DFT results

1. LiSrC2N (P1), NSP calculation: r2SCAN meta-GGA heat of formation -0.46 eV atom⁻¹
2. Cs5AuTe2 (P63/mmc): DFT (PBE) heat of formation -0.83 eV atom⁻¹
3. K2Hg3Se4 (Pbcn): r2SCAN+rVV10 heat of formation -0.70 eV atom⁻¹
4. UO2(SeO3) (P21/m): DFT (PBE) heat of formation -2.06 eV atom⁻¹; vs experiment: formation enthalpy = -1522 kJ/mol, or -2.2535 eV/atom (298.15 K)
5. ErCl3 (Cmcm): r2SCAN meta-GGA heat of formation -2.60 eV atom⁻¹; vs experiment: ErCl3 (monoclinic AlCl3 type, C2/m): formation enthalpy = -995 kJ/mol (298 K, calorimetry)
6. CaYPdCu (P4/nmm): r2SCAN meta-GGA heat of formation -0.47 eV atom⁻¹
7. MnC6S (Amm2): r2SCAN+rVV10 heat of formation -0.15 eV atom⁻¹
8. LuF3 (R-3c): r2SCAN+U+rVV10 heat of formation -4.30 eV atom⁻¹; vs experiment: LuF3 (Pnma): formation enthalpy = -1701 kJ/mol, or -4.407 eV/atom (298 K)
9. NaIrAsO6 (P312): r2SCAN meta-GGA heat of formation -1.17 eV atom⁻¹
10. GdYPt2In (P42/mnm): r2SCAN meta-GGA heat of formation -1.16 eV atom⁻¹
11. NiBeB (F-43m): DFT (PBE) heat of formation -0.10 eV atom⁻¹
12. Co3Ni2Be4P (R-3m): r2SCAN meta-GGA heat of formation -0.33 eV atom⁻¹
13. BaHgCdAs2 (I-4m2): r2SCAN+rVV10 heat of formation -0.63 eV atom⁻¹
14. TlAl3Te5 (I212121): r2SCAN+rVV10 heat of formation -0.49 eV atom⁻¹
15. Ba3(ClO4)2Cl4 (Imm2): r2SCAN meta-GGA heat of formation -1.53 eV atom⁻¹
16. D022 MoNi3: r2SCAN meta-GGA heat of formation -0.03 eV atom⁻¹
17. Sr2BeCrN4 (Cmc21): r2SCAN meta-GGA heat of formation -1.07 eV atom⁻¹
18. K2Pb2O3 (I213): r2SCAN meta-GGA heat of formation -1.42 eV atom⁻¹
19. MgTiO3 (R3), no spin: r2SCAN+U heat of formation -3.18 eV atom⁻¹; vs experiment: MgTiO3 (R-3): formation enthalpy = -1570 kJ/mol, or -3.26 eV/atom (298 K, Kubaschewski's thermochemical tables)
20. CsMnS2 (I-42d): r2SCAN+rVV10 heat of formation -1.12 eV atom⁻¹
21. KBaCu2S4 (Amm2): r2SCAN meta-GGA heat of formation -0.96 eV atom⁻¹
22. IO3 (P-1): r2SCAN+D4 heat of formation -0.13 eV atom⁻¹
23. S3O4Cl4 (P1): r2SCAN+D3 heat of formation -0.68 eV atom⁻¹
24. BiOsSe (P21/c): r2SCAN meta-GGA heat of formation -0.04 eV atom⁻¹
25. Rb2MnS2 (Ibam): r2SCAN+rVV10 heat of formation -1.34 eV atom⁻¹
26. Te2S7 (C2): r2SCAN+rVV10 heat of formation 0.04 eV atom⁻¹
27. Sr2CuUO6 (P2/m): r2SCAN+U heat of formation -2.79 eV atom⁻¹
28. sulvanite-type Cu3NbTe4: HSE06 hybrid DFT heat of formation -0.43 eV atom⁻¹
29. LiMn5O6 (P31m): r2SCAN+U heat of formation -1.93 eV atom⁻¹
30. Cs2YIO6 (Fm-3m): DFT (PBE) heat of formation -1.49 eV atom⁻¹
31. Zr6FeAl2 (P-62m): r2SCAN meta-GGA heat of formation -0.27 eV atom⁻¹
32. dolomite-type SrSn(BO3)2 (R-3): r2SCAN meta-GGA heat of formation -2.62 eV atom⁻¹